Computed values

Compound; Space group; System; expt.; Theory; Remark; Highest Γ-point phonon frequency [cm-1]
Ga3InAs2Sb2; No. 156; +0.8% biaxial strain in the (0001) plane; -; DFT (PBE); without LO-TO splitting; 233
C; Fd-3m; -1.5% biaxial strain in the (001) plane, other dimensions held; unstrained C (diamond, Fd-3m): highest zone-centre phonon 1333 cm⁻¹ (single crystal, confocal micro-Raman); PBE+D4; without LO-TO splitting; 1348